We ran PBEsol+DMFT at 600 K with a fixed double counting on PdNiH (P4/mmm) (double counting: fixed, kelvin: 600) and found that its smaller of the magnetic-ion shares of the valence and conduction band edge states in DMFT, taken as 0 when no gap exists or a wide band sets it is 0.0 %. We ran r²SCAN+rVV10 on NbTaS2Cl6 (Cc) and found that its theoretical density is 3.74 g/cm³, its signed distance to the hull of all other phases (positive above) is 75 meV per atom and its cohesion energy is 4.34 eV per atom. We ran hybrid DFT (HSE06) on Ti2GeO6 (C2) and found that its heat of formation is -2.64 eV per atom. When K2Ca2CuO8C2 (Fmmm) is calculated with r²SCAN linear response, the energy width of the spin-wave dispersion from a linear-response (LR) calculation is 509 meV, the linear-response Curie–Weiss temperature ΘCW is -320 K and the spin-wave velocity vsw from linear-response theory is 157.8 km/s. When LiAuS (Cmme) (start: r²SCAN) is calculated with GW (G0W0 from r²SCAN), the computed energy band gap is 2.47 eV. We ran r²SCAN+U+rVV10 on FeCs2Cl6 (Fm-3m) and found that its largest local moment is 3.79 Bohr magnetons, its magnetic polarization J is 0.18 T, its Fermi-level spin polarization magnitude is 100 % and its lowest energy among non-FM spin configurations, referenced to FM is 37 meV per magnetic atom. In the lab, CuI (F-43m) shows a band gap of 2.95 eV. When γ-copper iodide (F-43m) is calculated with hybrid DFT (HSE06), the computed energy band gap is 2.72 eV. When BiCuSr (P6_3/mmc) is calculated with DFT (PBE), the volume is 28.3 Å^3/atom. We ran r²SCAN+U on CrCoSr2O5 (Pmc2_1) and found that its largest local moment is 2.50 Bohr magnetons, its magnetic polarization J is 0.00 T and its lowest energy among non-FM spin configurations, referenced to FM is -16 meV per magnetic atom. We ran r²SCAN+rVV10 on PbTl2SiTe4 (I-42m) and found that its net magnetization is 0.00 μB per atom. When SnLi4S3 (Pmmn) is calculated with DFT (r2SCAN), the net magnetization is 0.00 μB per atom. We ran DFT (r2SCAN) on NbNiTe2 (Pmna) and found that its computed energy band gap is 0.00 eV.